Computed values

At the HSE06+D3(BJ) level, boron monoselenide (BSe) in R-3m shows a calculated VBM–CBM gap of 2.46 eV.
At the HSE06+D3(BJ) level, BiSbOS2 in P4/nmm ((001)-plane biaxial strain: +1.5%) shows a calculated VBM–CBM gap of 0.60 eV.
At the TM level, Ta2NbVS8 in Pmm2 shows a calculated VBM–CBM gap of 0.00 eV.
According to PBE0+SOC, CaAg2S2 in P-3m1 (in the SrAg2S2 lattice) has a calculated VBM–CBM gap of 2.48 eV.
According to DD-r2SCANH, KYSe2 in P-3m1 has a calculated VBM–CBM gap of 3.63 eV.
At the DFT-LDA level, IrRhAl2 in Cmme shows a calculated VBM–CBM gap of 0.00 eV.
At the DFT-LDA level, Co3Ni in Pm-3m (at 4.5 GPa) shows a calculated VBM–CBM gap of 0.00 eV.
According to HSE06 hybrid DFT, zinc silicon nitride (ZnSiN2) in R-3m has a calculated VBM–CBM gap of 3.76 eV.
According to PBEsol+U, EuIrCuZn in R3m has a calculated VBM–CBM gap of 0.00 eV.
According to DFT (PBEsol), TiNiCuAl in F-43m ((001)-plane biaxial strain: -0.5%) has a calculated VBM–CBM gap of 0.00 eV.
According to HSEsol, antiperovskite Gd3AlC has a calculated VBM–CBM gap of 0.00 eV.
According to HSE06 hybrid DFT, VWRhPt in Pmmm (+1.5% shear strain between [100] and [001]) has a calculated VBM–CBM gap of 0.00 eV.
At the HSE06 hybrid DFT level, NbVO5 in Pmn2_1 shows a calculated VBM–CBM gap of 3.26 eV.
At the HISS+SOC level, HfCu4Al in F-43m shows a calculated VBM–CBM gap of 0.00 eV.
At the mTASK level, anti-Ruddlesden-Popper Ca4Sb2O in I4/mmm shows a calculated VBM–CBM gap of 2.10 eV.
According to MN15-L, ilmenite-type zinc metagermanate in R-3 ((11-20)-plane biaxial strain: +3%) has a calculated VBM–CBM gap of 3.08 eV.
At the HSE06 hybrid DFT level, SnSi2Ge3 in I-4m2 (+2% uniaxial strain along [001]) shows a calculated VBM–CBM gap of 0.81 eV.
At the rVV10 level, ordered BiClI1.5Br0.5 in P1 shows a calculated VBM–CBM gap of 2.00 eV.
According to DFT-LDA, Sc3LiIn3Si2 in P-62m (on the lattice of Sc3CuIn3Si2) has a calculated VBM–CBM gap of 0.00 eV.
According to CAM-B3LYP, GeSb2Te4 in R3m (+3% uniaxial strain along [11-20]) has a calculated VBM–CBM gap of 1.98 eV.
When CaFeOS (polar hexagonal layered, CaZnOS type, P63mc) is measured, the band gap is 1.43 eV (powder, diffuse reflectance UV-visible spectroscopy). According to HSE06 hybrid DFT, CaFeOS in P21 has a calculated VBM–CBM gap of 3.01 eV.
According to PBEsol+DMFT, Ti3Pt3GeSi2 in Imm2 has a calculated VBM–CBM gap of 0.86 eV.
In experiments on LaLuO3 (perovskite, Pnma), the optical gap is 5.6 eV. According to DD-RSH-CAM, LaLuO3 in R-3 has a calculated VBM–CBM gap of 6.67 eV.
At the HSE06 hybrid DFT level, Ag3Al5 in Fmm2 shows a calculated VBM–CBM gap of 0.00 eV.
At the HISS level, CsEuS2 in P6_3/mmc (remark: doubtful) shows a calculated VBM–CBM gap of 2.15 eV.
According to r2SCAN meta-GGA, Hf3NbAl2C2 in P3m1 has a calculated VBM–CBM gap of 0.00 eV.
At the HSE06+D3 level, YTeBr in Pmmn ((001)-plane biaxial strain: -1%) shows a calculated VBM–CBM gap of 1.98 eV.
According to DFT (PBEsol), ordered BaSrTiTe1.5Se2.5 in P1 has a calculated VBM–CBM gap of 1.46 eV.
At the HSE06 hybrid DFT level, ordered In0.5Al0.25Ga0.25Se in Cm shows a calculated VBM–CBM gap of 1.28 eV.
According to r2SCAN+rVV10, ZnInF5 in C2/c has a calculated VBM–CBM gap of 3.80 eV.
According to HSE06 hybrid DFT, InGaAlVAs4 in Pm (+2.4% uniaxial strain along [100]) has a calculated VBM–CBM gap of 1.11 eV.
According to HSE06 hybrid DFT, Hf2TiSiO8 in I-4m2 has a calculated VBM–CBM gap of 5.34 eV.